Calculated properties

TiO2 in P63/mmc / r²SCAN / calculated band gap: 3.93 eV; vs expt.: TiO2 (anatase, I41/amd): band gap = 3.2 eV
KSTeY in R3m, No. 160 / GGA-PBE / calculated density: 3.881 g/cm3 / average nearest-neighbor distance: 2.996 Å / unit-cell edge length a: 4.252 Å / lattice parameter c: 23.59 Å / average distance from the Y site to its 6 nearest neighbors: 2.942 Å
orthorhombic perovskite BaO3Ti, -4.5% biaxial strain parallel to (010), zero out-of-plane strain / GGA-PBE (remark: without LO-TO splitting) / highest Γ-point phonon frequency: 552 1/cm; vs expt.: unstrained BaO3Ti (Amm2): highest zone-centre phonon = 532 cm⁻¹ (Raman scattering)
Hf2MoSi4Ti in Pmmm, No. 47 / PET-OMAD-S (machine-learned potential) (remark: without LO-TO splitting) / highest Γ-point phonon frequency: 382 1/cm
MgPb4SSe4 in I4mm, No. 107 / GGA-PBE / calculated band gap: 0.74 eV
HfNbO8V2 in C2/m, No. 12, ε_biax = +1.2% in the (100) plane / PET-OMat-S (machine-learned potential) / strain energy: 2.929 meV atom⁻¹ / mean in-plane stress σ_∥ (positive = tensile): 3.341 GPa
CoNiF4 in P21/c / GGA-PBEsol / calculated smallest valence-to-conduction band gap at the same k-point: 0.406 eV
CuAu-type BiLi / GGA-PBEsol / unit-cell edge length a: 3.299 Å / lattice parameter c: 4.248 Å / calculated density: 7.758 g/cm3 / average nearest-neighbor distance: 3.154 Å; vs expt.: a = 3.368, c = 4.256 Å (tetragonal), density = 7.43 g/cm³ (tetragonal, X-ray)
Si4TiZr in C2/m, No. 12, ε_biax = +1% in the (010) plane / r²SCAN / maximum distance from Si to its first-shell neighbors: 2.907 Å / relative change in the (010) interplanar spacing: -0.623 %
Fe2O3 in R-3c, No. 167, uniaxial strain ε = +2% along [11-20] / CHGNet 0.3.0 (machine-learned potential) / average volume per atom: 10.7 Å3/atom; vs expt.: unstrained Fe2O3 (R-3c): volume = 10.06 Å³/atom (diffraction)
MoSi6W2 in C222, No. 21, ε_biax = +0.75% in the (001) plane / GGA-PBEsol / softest optical mode frequency at q = 0 (negative if unstable): 155.4 1/cm
AlCo3 in Pm-3m, No. 221 / GGA-PBEsol / calculated density: 7.714 g/cm3 / average nearest-neighbor distance: 2.494 Å / unit-cell edge length a: 3.527 Å / average distance from the Co site to its 12 nearest neighbors: 2.494 Å
Al2C3Ti5 MAX phase, uniaxial strain ε = +0.5% along [0001] / PET-MAD-S 1.6 (machine-learned potential) / average volume per atom: 13.3 Å3/atom
Mn2MoO7Sn in Cm, No. 8, ε_biax = -1% in the (001) plane / DFT-LDA / maximum local spin moment: 4.181 μB / strain energy: 1.704 meV atom⁻¹ / mean in-plane stress σ_∥ (positive = tensile): -1.712 GPa
2H delafossite CuInO2, shear strain of +2.4% between the [11-20] and [0001] directions / PET-OMAD-S (machine-learned potential) / strain energy: 0.355 meV atom⁻¹ / shear stress: 0.390 GPa
AlN3Sc2 in I4/mmm, No. 139 / r²SCAN / calculated smallest valence-to-conduction band gap at the same k-point: 0.798 eV